DFT results

Q: What does G0W0 with spin-orbit coupling give for Na2In2GeSe6 [Cc]?
A: The calculated band-gap energy is 2.9 eV.
In the lab, Na2In2GeSe6 (Cc) shows a band gap of 2.47 eV (monoclinic).

Task: estimate the r2SCAN+rVV10 result for Mg2IrAg [P4/mmm].
Answer: density 9.01 g/cc, formation energy with respect to competing phases -5 meV atom⁻¹, cohesive energy Ec 3.88 eV/atom and electronic DOS g(EF) 0.28 per eV per atom

Task: estimate the r2SCAN+rVV10 result for MgCdZn2S4 [I-42m].
Answer: modulus of rigidity (G) 25 GPa and Young's modulus of elasticity 66 GPa

Q: What does r2SCAN+rVV10 give for Sr3GaN3 [P63/m] (anion: N)?
A: The energy change on hydrolysis to give NH3 is -3.89 eV per H₂O.

Q: What does r²SCAN give for β-nickel pyroarsenate [C2/m]?
A: The compression modulus is 136 GPa.

Q: What does r2SCAN+rVV10 give for Ca3SbBr3 [Pm-3m]?
A: The formation energy is -1.9 eV/atom.

Task: estimate the r²SCAN result for ThIr2Si2 [P4/nmm].
Answer: calculated band-gap energy 0.0 eV
Experiment gives it a band gap of 0 eV (a metal, no gap).

Q: What does r²SCAN give for PrRh2Ge2 [I4/mmm]?
A: The formation energy is -1.0 eV/atom.

Q: What does PBEsol give for the (110) surface of Ti4As3 [I-43d]?
A: The surface energy per unit area is 1.7 J/m2.

Task: estimate the r²SCAN result for the (010) surface of LaGaTe2 [Pmc21].
Answer: E_vac − EF 4.2 eV

Task: estimate the r²SCAN result for a dilute Dy impurity in TaNbW [Fmm2].
Answer: E_sol(Dy) 2.00 eV, dysprosium solution energy E_sol at saturation 2.00 eV and change in supercell volume due to one Dy atom 9.0 Å³

Q: What does r2SCAN+rVV10 give for BaBS3 [P1]?
A: The formation energy is -1.3 eV/atom.

Task: estimate the r2SCAN+rVV10 result for Cd2Si2BiP3 [C2].
Answer: net magnetization 0.0 μB per atom

Task: estimate the r2SCAN+rVV10 result for Cd4TeSe3 [I-42m].
Answer: modulus of rigidity (G) 14 GPa and Young's modulus of elasticity 39 GPa

Q: What does r2SCANh give for In2GeSe [I-42d]?
A: The calculated direct band gap is 0.61 eV, the calculated band-gap energy (incl. SOC) is 0.52 eV, the density is 5.39 g/cc and the formation energy with respect to competing phases is -7 meV atom⁻¹.

Task: estimate the band alignment in G0W0 (on r2SCAN's bands) result for the (011) surface of In3AsO7 [Cmcm] (remark: the crystal distorts in a learned potential).
Answer: ionization energy (G0W0) 8.56 eV and one-shot GW electron affinity at the most stable facet 5.66 eV

Q: What does r2SCAN+rVV10 give for the (0001) surface of La5Pb3 [P63/mcm]?
A: The surface energy per unit area is 0.9 J/m2.

Task: estimate the a learned potential, on slabs that it relaxed and DFT didn't result for Eu5Zr3S12 [P-62m] (face: (0 0 1)).
Answer: ⟨γ⟩_Wulff (MLIP-relaxed slabs, not DFT-relaxed) 0.68 J/m2, area fraction of the dominant facet family in the Wulff shape (MLIP-relaxed slabs, no DFT relaxation) 51 %, equilibrium morphology flatness from MLFF-optimised slabs without DFT re-optimisation 1, elongation of the Wulff construction from slabs optimized with a machine learning interatomic potential but not with DFT 1.17, sphericity Ψ of the Wulff construction from slabs optimized with a machine-learned interatomic potential and not with DFT 0.94 and area fraction of {001} facets in the Wulff shape (MLIP-relaxed slabs, no DFT relaxation) 0.00 %

Task: estimate the r²SCAN result for KCeGeSe4 [P21].
Answer: compression modulus 21 GPa

Task: estimate the r2SCAN+rVV10 result for Sr2Au3Cd5 [Cmc21].
Answer: compression modulus 62 GPa

Task: estimate the r²SCAN result for Cd2B2O5 (cadmium pyroborate) [P-1].
Answer: net magnetization 0.0 μB per atom

Q: What does r2SCAN+rVV10 give for La6Ge2AsTe3 [C2/m]?
A: The formation energy is -1.6 eV/atom.

Q: What does r²SCAN give for Mn2Pd5In [P4/mmm]?
A: The average volume per atom is 15 Å³ per atom.

Task: estimate the r2SCAN+rVV10 result for a neutral S vacancy in Pb2ZrS4 [Pbam] (S-rich).
Answer: formation energy 2.8 eV

Task: estimate the r2SCAN+rVV10 result for PaB12 [Fm-3m].
Answer: compression modulus 249 GPa

Task: estimate the LDA result for the (10-11) surface of La5Si3 [P63/mcm] (remark: perhaps lowered by a distortion).
Answer: surface energy per unit area 0.9 J/m2

Task: estimate the HSE06 result for Sr4PI5 [C2/m].
Answer: calculated direct band gap 2.79 eV and calculated band-gap energy (incl. SOC) 2.74 eV

Task: estimate the r²SCAN result for TiMo7 [P4/mmm].
Answer: net magnetization 0.0 μB per atom

Task: estimate the G0W0 from r2SCAN, with the vacuum from r2SCAN result for the (01-12) surface of Y2(CN2)3 [R-3c].
Answer: ionization energy (G0W0) 7.93 eV and E_vac − E_CBM (G_0W_0) 1.59 eV

Q: What does r²SCAN give for the (211) surface of FeGa4 [Im-3m]?
A: The surface energy per unit area is 1.1 J/m2.

Task: estimate the r²SCAN result for Mg18Zn8MnO27 [R-3m] (remark: the magnetic order is undecided).
Answer: net magnetization 0.1 μB per atom

Task: estimate the r²SCAN result for ScRh2Al [Fm-3m].
Answer: average volume per atom 15 Å³ per atom